First-principles data

Compound; Symmetry; Functional; Computed band gap [eV]; experiment
ScInO3; #73; HSE06; 4.0; -
TaPtAl; #194; HSE06; 0.0; -
X2-LSO; -; HSE06; 6.2; optical gap 6.6 eV (8 K)
Hf4VTe4; #87; PBEsol; 0.0; -
Th2SnO5; #129; HSE06; 2.8; -
Cs2AgTaTe4; Fddd; HSE06; 2.2; -
K3AgMg4(AsO4)2(PO4)2·4H2O; #1; HSE06; 4.9; -
Ge2Si; Imma; r2SCAN; 0.6; -
GaTiAsO6; #150; HSE06; 4.2; -
K2PdP2; Cmcm; HSE06; 1.8; -
AgScTe2; P3m1; r2SCAN+rVV10; 0.7; -
CuSbN2F6; Pnma; r2SCAN+rVV10; 2.3; -